compound	symmetry	case	functional	remark	result	experiment
tetragonal CaLaSe2	P4/mmm, No. 123	(001) biaxial strain, ε = +0.75%	hybrid DFT (HSE06)	-	density of states within about 0.2 eV of the Fermi level 0.260 states/eV per atom; mean Fermi velocity 8.741 10⁵ m/s; energy relative to the unstrained cell 1.577 meV/atom; mean in-plane stress, positive in tension 1.210 GPa	-
α-Bi2SeO5	-	shear strain of +5.4% between the [001] and [100] directions	r2SCAN+D3(BJ)	-	calculated smallest direct gap 3.454 eV	-
monoclinic Lu4PAsSb2	P2/m, No. 10	-	DFT-PBEsol	-	formation energy -1.2 eV/atom	-
rhombohedral CsKInBi	R3m, No. 160	-	AK13	-	mean electron effective mass 0.68 m_e	-
tetragonal lanthanum copper oxyselenide	P4/nmm, No. 129	-	GW (G0W0@HSE06)	-	calculated smallest direct gap 2.744 eV	band gap = 2.8 eV (powder, diffuse reflectance absorption edge)
rhombohedral Cs3Ag3As2	R-3m, No. 166	-	rMGGAC	-	hole mass (harmonic mean over directions) 1.196 m_e	-
tetragonal BaPbO2	P4/mmm, No. 123	lattice parameters set to BaCaO2 values	DFT (r2SCAN)	-	mean distance to the nearest neighbour 2.616 Å; mean distance from the Pb site to its 6 nearest neighbours 2.623 Å	-
monoclinic MnHgI2	C2/m, No. 12	-	DFT (r2SCAN)	-	largest spin moment on one atom 4.421 μB	-
triclinic ScGaAl2N4	P1, No. 1	-	DFT-PBEsol	-	formation energy -1.3 eV/atom	-
monoclinic Ba2Pd2TeSeO12	C2, No. 5	-	hybrid DFT (HSE06)	-	mean distance from the Ba site to its 6 nearest neighbours 2.670 Å	-
Si4SO7	R3	-	MACE-MPA-0 (machine-learned potential)	-	volume 9 Å³/atom	-
rhombohedral Mg2RhCuO6	R3, No. 146	-	PET-OMat-S (machine-learned potential)	-	shear modulus (Hill average) 52.16 GPa; Young's modulus (Hill average) 139.9 GPa; elastic constant C11 237.3 GPa; elastic constant C12 126.5 GPa; elastic constant C13 101.0 GPa; elastic constant C33 197.7 GPa	-
TiZrN2	C2/m	+0.8% uniaxial strain along [010]	PET-OMAD-S (machine-learned potential)	-	energy relative to the unstrained cell 0.648 meV/atom; uniaxial stress, positive in tension 2.385 GPa	-
tetragonal Mn2CoInN	P4/mmm, No. 123	+2% biaxial strain in (001), no Poisson relaxation	PBEsol+DMFT	-	largest lasting moment of a d shell in the paramagnet 2.534 μB; largest instantaneous moment of a d shell 2.982 μB	-
tetragonal BeCu2SnTe4	I-4, No. 82	-	WC	doubtful: it includes the strain energy of another functional's geometry	formation energy -0.2 eV/atom	-
tetragonal LuPd4	I4/m, No. 87	-	hybrid DFT (HSE06)	-	formation energy -0.8 eV/atom	-
trigonal MnAs2O6	P-31m, No. 162	lattice parameters set to MnSb2O6 values	DFT (LDA)	-	density of states within about 0.2 eV of the Fermi level 0.100 states/eV per atom; spin polarisation near the Fermi level 97.33 %; largest spin moment on one atom 4.625 μB	-
hexagonal MnNi5	P-62m, No. 189	-	DFT (r2SCAN)	without LO-TO splitting	highest zone-center phonon frequency 279 cm-1	-
orthorhombic BaCuSO	Pmmm, No. 47	-0.75% uniaxial strain parallel to [001]	DFT-PBEsol	-	density of states within about 0.2 eV of the Fermi level 0.395 states/eV per atom; mean Fermi velocity 4.477 10⁵ m/s	-
C10H8Br2Cl2N2Pd	P-1	-	HSE06+D3(BJ)	-	calculated smallest direct gap 4.219 eV	-
tetragonal TaPdHg2	P4/mmm, No. 123	-	PET-OMat-S (machine-learned potential)	-	bulk modulus 127 GPa	-
In2STe2	Imm2	-	hybrid DFT (HSE06)	-	calculated smallest direct gap 1.900 eV	-
cubic HfFe4Cu	F-43m, No. 216	-	DFT (r2SCAN)	-	density of states within about 0.2 eV of the Fermi level 0.562 states/eV per atom; spin polarisation near the Fermi level -40.73 %; shear modulus (Hill average) 80.17 GPa; Young's modulus (Hill average) 204.8 GPa; elastic constant C11 232.0 GPa; elastic constant C12 114.2 GPa	-
tetragonal ScZrTaO6	P4_2nm, No. 102	shear strain of +0.75% between the [001] and [110] directions	DFT (r2SCAN)	-	mean electron effective mass 1.49 m_e	-